At the HSE06+D3(BJ) level, SiGe2P3 (P-1) shows a computed electronic band gap of 0.17 eV.
At the hybrid DFT (HSE06) level, Heusler TiCo2Al (Fm-3m) (+3.6% biaxial strain in the (001) plane) (remark: doubtful) shows a computed electronic band gap of 0.00 eV.
At the DFT (LDA) level, MnCo2AuN (manganese cobalt gold nitride) (P4/mmm) (with the lattice vectors of MnCo2CuN) shows a computed electronic band gap of 0.00 eV.
At the hybrid DFT (HSE06) level, BaMn2As2O (P4/mmm) shows a computed electronic band gap of 0.00 eV.
At the hybrid DFT (HSE06) level, Cd2HgZn3Te6 (cadmium mercury zinc telluride) (P3m1) shows a computed electronic band gap of 1.24 eV.
At the r²SCAN0 level, ZrMn2O6 (P-31m) (at 7.5 GPa) (remark: not the ground state) shows a computed electronic band gap of 4.72 eV.
Experimentally, unstrained LaNbO4 (monoclinic fergusonite, C2/c) has a band gap of 4.35 eV (powder, UV-vis diffuse reflectance). According to hybrid DFT (HSE06), fergusonite LaNbO4 (C2/c) (+2.4% biaxial strain in the (001) plane, other dimensions held) has a computed electronic band gap of 5.53 eV.
At the DFT (r2SCAN) level, TiV4AlC2 (P-6m2) shows a computed electronic band gap of 0.00 eV.